Computed values

## Pb$_{3}$Na (space group P6$_{3}$/mmc, no. 194)
DFT (LDA) results
mean atomic volume: 27 Å³ per atom
lab value: Pb3Na (Pm-3m): volume = 28.93 Å³/atom (diffraction)

## La2BrCl2 (space group C2/m)
DFT (r2SCAN) results
formation energy from the elements: -2.1 eV/atom

## Nb$_{5}$Te$_{4}$ (space group I4/m, no. 87)
DFT-PBE results
crystallographic density D$_{x}$: 8.10 g/cm3
E$_{hull}$ (compound itself excluded from the hull): 4 meV per atom
atomization energy per atom: 5.32 eV/atom
total density of states (TDOS) at E$_{F}$: 0.61 per eV per atom

## Rb$_{2}$Ni$_{2}$Se$_{3}$O$_{9}$ (space group R3m, no. 160)
r2SCAN+U results
magnetization M: 0.0 μB/atom

## manganese(III) orthophosphate (space group C2/c, no. 15)
r2SCAN+U+rVV10 results
mean atomic volume: 11 Å³ per atom

## AlTiO3 (space group R32)
DFT (r2SCAN) results
remark: the magnetic order is undecided
highest magnetic moment on any atom: 0.64 Bohr magnetons
net magnetization: 0.00 T

## InSr$_{2}$CsCl$_{6}$ (space group R3, no. 146)
r2SCAN+rVV10 results
magnetization M: 0.0 μB/atom

## defect chalcopyrite cadmium indium telluride
an optimally tuned hybrid (PBE-based, with a spin-orbit correction) results
theoretical E$_{g}$^dir − E$_{g}$ (optimally tuned hybrid): 0.00 eV

## VCrTeBr$_{3}$ (space group C2/m, no. 12)
r2SCAN+U+rVV10 results
crystallographic density D$_{x}$: 4.94 g/cm3
E$_{hull}$ (compound itself excluded from the hull): 104 meV per atom
total density of states (TDOS) at E$_{F}$: 0.07 per eV per atom

## K2MnCl6 (space group Fm-3m)
r2SCAN+U results
theoretical smallest valence-to-conduction band separation at the same k-point: 1.11 eV

## mercury(II) sulfate (space group Cmcm, no. 63)
r2SCANh results
theoretical smallest valence-to-conduction band separation at the same k-point: 3.14 eV
crystallographic density D$_{x}$: 5.98 g/cm3
E$_{hull}$ (compound itself excluded from the hull): 19 meV per atom
lab value: HgSO4 (orthorhombic, Pmn21): density = 6.47 g/cm³ (298 K)

## HfNiH (space group Cmcm), element: H
DFT (r2SCAN) results
average hydrogen binding energy E$_{b}$: 0.30 eV/atom
volume change upon hydrogen uptake relative to the hydrogen-free structure: 3.5 %
energy of the fully H-extracted structure relative to competing phases: -76 meV per atom
magnitude of the volume expansion relative to the H-free host: 3.5 %
average H binding energy: 0.30 eV